When Janus SnSeS (P3m1) (temperature: 600, doping: 20) is calculated with a relaxation time of 10 fs in r²SCAN with spin-orbit coupling, the peak thermoelectric power factor (PF) for electrons at 600 K with a constant relaxation time of 10 fs is 45.7 μW/(cm K²) and the peak thermoelectric power factor (PF) for holes at 600 K with a constant relaxation time of 10 fs is 38.7 μW/(cm K²).
When cubic La3Yb (No. 221) is calculated with r2SCAN meta-GGA, the volume is 36.4 A^3/atom.
We ran HSE06 hybrid DFT on rhombohedral CaC2O2N2 (calcium cyanate) (No. 155) and found that its calculated energy band gap is 5.43 eV.
When trigonal CsAu3S2 (No. 164) is calculated with r²SCAN+rVV10, the effective mass of electrons is 0.37 m_e.
When SrRhH2 (P4/mmm) is calculated with r2SCAN meta-GGA, the ρ(300 K) is 4.0 μΩ·cm.
We ran r2SCAN meta-GGA on Hg3TiMoO2F8 (P21) and found that its volume is 17.3 A^3/atom.
We ran r2SCAN meta-GGA on Na2PdTeSe (Cmc21) (remark: without LO-TO splitting) and found that its highest optical phonon frequency at Γ is 218 1/cm.
We ran r2SCAN meta-GGA on Pb3TiO6 (Cm) and found that its formation energy per atom is -1.78 eV atom⁻¹.
We ran r²SCAN+rVV10 on orthorhombic Ba2PbO3 (No. 71) and found that its volume is 19.7 A^3/atom.
When orthorhombic NaCuHfSe3 (No. 63) is calculated with r²SCAN, averaged at 300 K, the average effective mass of holes is 0.50 m_e.
When Li2SnI6 (P-31m) is calculated with HSE06 hybrid DFT, the calculated lowest direct bandgap is 1.53 eV.
We ran HSE06 hybrid DFT on monoclinic GaSe (gallium selenide) (No. 10) and found that its calculated energy band gap is 1.93 eV. As measured, GaSe (layered hexagonal, P-6m2) has a band gap of 2.12 eV (77 K).